Computed values

When In6P2As3Sb (P-4m2) is calculated with HSE06, the mean electron mass is 0.03 electron masses.

We ran PET-OMAD-S (machine-learned potential) on WRh5 (P-62m) and found that its energy of formation is -0.17 eV per atom.

When MoZrHfN3 (P6_3mc) is calculated with PBEsol, the volume is 10.9 Å³ per atom.

We ran rVV10 on AlInSeS (P3m1) and found that its volume is 26.1 Å³ per atom.

We ran HSE06 on AgNb (P4/nmm) and found that its density of states within about 0.2 eV of the Fermi level is 0.616 states/eV per atom.

When PbSe2 (I4/mcm) (-0.75% uniaxial strain along [100]) is calculated with optB88-vdW (remark: without LO-TO splitting), the top optical phonon is 246 cm⁻¹.

We ran SG4 on AlGa4TlP6 (P3m1) and found that its theoretical band gap is 0.71 eV.

We ran PBEsol on Mg4AsPN6 (Cm) and found that its theoretical smallest direct gap is 3.544 eV.

When LuScAsTe (R3m) is calculated with PBEsol, the resistivity times mean free path, ρλ (mean over directions) is 21.86 10⁻¹⁶ Ω m², the resistivity times mean free path, ρλ (in the basal plane) is 16.52 10⁻¹⁶ Ω m², the resistivity times mean free path, ρλ (along c) is 62.01 10⁻¹⁶ Ω m², the Poisson's ratio (Hill average) is 0.236, the longitudinal speed of sound in a polycrystal is 4.406 km/s and the transverse speed of sound in a polycrystal is 2.590 km/s.

When HfTe2 (P63mc) is calculated with vdW-DF3-opt1, the density of states within about 0.2 eV of the Fermi level is 0.307 states/eV per atom.

We ran LDA (VWN) on PbBaF4 (P4/mmm) and found that its theoretical smallest direct gap is 4.679 eV.

We ran PBEsol+DMFT on CrSiTe3 (R-3) (+2.4% uniaxial strain along [1-100]) and found that its largest lasting moment of a d shell in the paramagnet is 3.470 μB and its largest instantaneous moment of a d shell is 3.662 μB.

When Al4Ga2CuLa (P4/mmm) is calculated with WC, the density of states within about 0.2 eV of the Fermi level is 0.266 states/eV per atom.

We ran r²SCAN on AlNi4La (Cmmm) and found that its density of states within about 0.2 eV of the Fermi level is 0.457 states/eV per atom, its Drude plasma energy (mean over directions) is 3.293 eV and its resistivity times mean free path, ρλ (mean over directions) is 19.84 10⁻¹⁶ Ω m².

When Rh4Fe (I4/m) is calculated with PET-OMat-S (machine-learned potential) (remark: not the ground state), the energy of formation is -0.02 eV per atom.

When zinc-blende GaN (F-43m) (-3% biaxial strain in the (110) plane) is calculated with GFN1-xTB (tight binding), the volume is 12.4 Å³ per atom. In the lab, unstrained GaN (P63mc) shows a volume of 11.52 Å³/atom (diffraction).

We ran PBEsol on MoZr5C2N4 (P-6m2) and found that its bulk modulus is 257 GPa.

When Cd2MgS3 (P3m1) (+1.2% biaxial strain in the (0001) plane) is calculated with PBEsol, the lattice constant a is 4.135 Å, the lattice constant c is 9.867 Å, the density is 3.925 g/cm³, the mean distance to the nearest neighbour is 2.494 Å, the shortest distance from Cd to its first shell of neighbours is 2.528 Å and the longest distance from Cd to its first shell of neighbours is 2.534 Å.

We ran PBEsol on ZnCdSnO3 (P-3m1) and found that its energy of formation is -1.03 eV per atom.

When wurtzite CdO is calculated with MACE-MPA-0 (machine-learned potential) (remark: without LO-TO splitting), the top optical phonon is 422 cm⁻¹. Experiment gives CdO (rocksalt, Fm-3m) a highest zone-centre phonon of 262 cm⁻¹ (infrared measurements).

When Al4N3P (Pm) is calculated with HSE06 (remark: without LO-TO splitting), the top optical phonon is 734 cm⁻¹.

When HfZr3B4 (Cm) is calculated with PBEsol, the density of states within about 0.4 eV of the Fermi level is 0.634 states/eV per atom, the shear modulus (Hill average) is 136.1 GPa, the Young's modulus (Hill average) is 326.8 GPa, the highest zone-centre vibration of the computed cell is 639.8 cm⁻¹, the energy of mixing from HfB and ZrB in the Cmcm structure is 2.777 meV/atom and the Poisson's ratio (Hill average) is 0.201.

We ran r²SCAN on Al2CO (R-3m) and found that its hole mass (harmonic mean over directions) is 0.621 m_e.

When RuAl2 (Fm-3m) is calculated with PBEsol, the density of states within about 0.2 eV of the Fermi level is 0.411 states/eV per atom and the mean Fermi velocity is 7.604 10⁵ m/s.